DFT results

We ran r2SCAN on Nb2O7Sr3 (I4/mmm) and found that its magnetic moment per atom is 0.00 Bohr magnetons per atom.
When MnFeB2 (Pmc21) is calculated with r2SCAN, the magnetic moment per atom is 1.10 Bohr magnetons per atom. Experimentally, MnFeB2 (alloy, Pnma) has a saturation moment per atom of 0.6816 μB (magnetometry).
We ran r2SCAN on Ga3Y4Zn (Im-3m) and found that its magnetic moment per atom is 0.00 Bohr magnetons per atom.
When KNb4O6 (P4/mmm) is calculated with r2SCAN, the magnetic moment per atom is 0.00 Bohr magnetons per atom.